rhombohedral Al5P3As2 [R3m] by PBEsol → transverse elastic wave velocity in the polycrystal 3.839 km/s, Debye temperature (elastic) 458.2 K
monoclinic InGa2AlSbAs3 [Cm] by SevenNet-l3i5 (machine-learned potential) → ΔHf -0.3 eV per atom
orthorhombic Hf2VCN2 [Imm2] by PET-OMat-S (machine-learned potential) (remark: not the ground state) → Voigt–Reuss–Hill shear modulus 148.3 GPa, Hill-averaged Young's modulus 370.3 GPa, VRH Poisson's ratio 0.248, longitudinal sound velocity vl (polycrystalline) 6.295 km/s, transverse elastic wave velocity in the polycrystal 3.644 km/s, Debye temperature (elastic) 539.9 K
AlN [F-43m], (110) surface, 7.7 Å film by PBE+D3(BJ) (remark: doubtful: it includes the strain energy of another functional's geometry) → surface formation energy 2.7 J/m2
trigonal NiS [P-3m1] by PBEsol → DOS within ~0.4 eV of EF 0.700 states/eV per atom
trigonal BiBr3 [P-31m] by rSCAN → calculated band gap Eg 2.9 eV
Pt2Mo-type VNi2(110) surface [Immm], thickness t = 4.1 Å by PBEsol → DOS within ~0.2 eV of EF 0.809 states/eV per atom
trigonal Ge3Si [P3m1], Mn incorporated on the Si sublattice, site fraction 1/9 by PBEsol (remark: doubtful: the moment doesn't fit the electron count, so bands are partly filled on this k-mesh) → calculated energy gap between occupied and unoccupied states 0.000 eV
trigonal CdHgZnS3 [P3m1], Cu incorporated on the Zn sublattice, +2% biaxial strain in the (0001) plane (indexed on the ordered cell), 1 in 4 by HSE06 → total spin moment per cell 1 μ_B, maximum spin magnetic moment on a single atom 0.479 μ_B
beta-Ge3N4 [P63/m], Al incorporated on the Ge sublattice, 16.7% Al doping by PBEsol (remark: doubtful) → total spin moment per cell 0.457 μ_B, maximum spin magnetic moment on a single atom 0.180 μ_B
MgCuAl2 [Cmcm], (001) surface, 3.6 Å film by PW91 → electron work function 4.1 eV
HfZr, thin film exposing the (11-20) face, thickness ≈ 10 Å, Ga substituted for the outermost Hf by PBEsol → electron work function 3.7 eV
hexagonal HfNi3 [P63/mmc], Sb incorporated on the Hf sublattice, site fraction 1/6 by PBE → DOS within ~0.4 eV of EF 0.511 states/eV per atom
tetragonal HfZr2N3(001) surface [I4/mmm], thickness t = 20.6 Å by r²SCAN → DOS within ~0.2 eV of EF 0.331 states/eV per atom
monoclinic Mg3SeTe2 [C2/m], Cl incorporated on the Se sublattice, 25% Cl doping by PBEsol → calculated max. energy gap near EF 0.549 eV, calculated energy gap between occupied and unoccupied states 0.000 eV
Sn2S2SeTe [Cm], sheet, 2 layers by r2SCAN+D3(BJ) (remark: doubtful) → electron work function 5.8 eV
zincblende InP [F-43m] by WC → incompressibility 66 GPa; vs experimental value: bulk modulus = 71 GPa (from measured elastic constants)
tetragonal BaZrO3 [I4/mcm] by PBEsol → volume per atom 15 Å3/atom; vs experimental value: BaZrO3 (Pm-3m): volume = 14.73 Å³/atom (diffraction)
trigonal Li3LaPSb [P3m1] by PBE → lattice constant a 4.448 Å, lattice parameter c 7.195 Å, density ρ 4.210 g/cm3, mean nearest-neighbour (NN) spacing 2.724 Å, shortest interatomic distance 2.625 Å
rhombohedral Al2PSb [R3m] by PET-MAD-S 1.6 (machine-learned potential) → volume per atom 25 Å3/atom
tetragonal zircon BiVO4 [I41/amd] by PBE → volume per atom 15 Å3/atom; vs experimental value: volume = 14.63 Å³/atom (diffraction)
cubic MgZrRuGa [F-43m] by PBEsol → lowest zone-centre optic mode frequency (negative when imaginary) 119.2 cm^-1
trigonal BiNb2SbS4 [P-3m1] by PBEsol (remark: doubtful) → DOS within ~0.4 eV of EF 0.271 states/eV per atom
monoclinic Ga3Al2PAs4 [Cm] by PET-OMat-S (machine-learned potential) → volume per atom 23 Å3/atom
monoclinic Na3BSeS2 [C2/c] by r²SCAN (remark: doubtful) → directionally averaged hole effective mass (harmonic mean) 1.738 mₑ
trigonal C2As2Te [P-3m1] by r2SCAN+D3(BJ) → DOS within ~0.2 eV of EF 0.211 states/eV per atom
rhombohedral MnFeO3 [R3c] by LAK (remark: not the ground state) → net spin moment 1.7 μB per atom
rutile TiO2 [P42/mnm], neutral O vacancy, 24-atom cell, O-rich by MACE-MPA-0+D3(BJ) (machine-learned potential) → defect formation energy 4.9 eV
LiCuH2 [I-42d], (110) surface, 6.0 Å film by PET-OMat-S (machine-learned potential) → surface formation energy 0.6 J/m2
hexagonal V4SnGe3H4 [P-6m2] by MACE-MPA-0 (machine-learned potential) (remark: doubtful: it relaxed to a cell whose proportions differ from the given one's by over 8%) → volume per atom 11 Å3/atom
rutile VO2 [P42/mnm], neutral vanadium vacancy, 24-atom simulation cell, O-rich chemical potentials by PBE (remark: doubtful: it includes the strain energy of another functional's geometry) → defect formation energy -3.0 eV
SiGeO4 [Cmmm], (100) surface, 6.1 Å film by PBE → mean nearest-neighbour (NN) spacing 1.765 Å, slab thickness d between the centres of the outermost atoms 5.878 Å, shortest interatomic distance 1.682 Å